Calculated properties

Within HSE06, Sr2CaWO6 (P2_1/c, no. 14) (r2SCAN-optimized structure) is found to have a theoretical bandgap of 4.64 eV. As measured, it has a band gap of 3.51 eV (double perovskite, powder, optical gap quoted from earlier work).

K2FeGe3Se8 (P2_1, no. 4) was studied in HSE06+D3 (remark: D3 may have made this false), where its ΔEf equals -0.70 eV per atom.

Within revTPSS, Sc5Ge3 (P6_3/mcm, no. 193) is found to have a ΔEf of -0.95 eV per atom.

KTP-type thallium titanyl phosphate was studied in RPBE (remark: of the electrons alone, at long wavelengths), where its optical refractive index equals 2.06 and its Δn equals 0.0512.

Within revPBE+D3, cubic cesium lead chloride (Pm-3m, no. 221) is found to have a second-order elastic constant C33 of 51.8 GPa, a second-order elastic constant C44 of 5.5 GPa and a second-order elastic constant C66 of 5.5 GPa. When CsPbCl3 (Pm-3m) is measured, the C44 is 5.04 GPa (by ultrasound).

Ru2VGe (Fm-3m) was studied in B3LYP, where its theoretical lowest direct bandgap equals 1.10 eV.

Within AM05, copper aluminate spinel is found to have a spin contribution to the Cu magnetic moment of 0.61 Bohr magnetons.

Within revPBE, orthorhombic La4310 (Cmce, no. 64) is found to have a compressional wave velocity vp of 5.04 km s⁻¹, a transverse acoustic velocity of 2.67 km s⁻¹ and a Debye characteristic temperature of 377 K. Experiment gives La4Ni3O10 (trilayer Ruddlesden-Popper, monoclinic P21/a, P21/c) a Debye temperature of 450 K (single crystal, calorimetric, low-temperature heat capacity fit).